DFT results

According to RPBE, CdTiO2S (P4/mmm, tetragonal) (remark: without LO-TO splitting) has a highest-frequency Γ mode without LO–TO splitting of 428 cm^-1.
At the GGA-PBEsol level, GeSiN2O (P21, monoclinic) ([010] axis strained uniaxially by -1%) shows a volume of 12.9 Å3/atom.
According to GGA-PBE, SnWO5 (Amm2) has a computed E_g of 0.20 eV.
In experiments on As (R-3m), the volume is 21.52 Å³/atom (299 K, diffraction). At the PBE+D4 level, sc As shows a volume of 19.8 Å3/atom.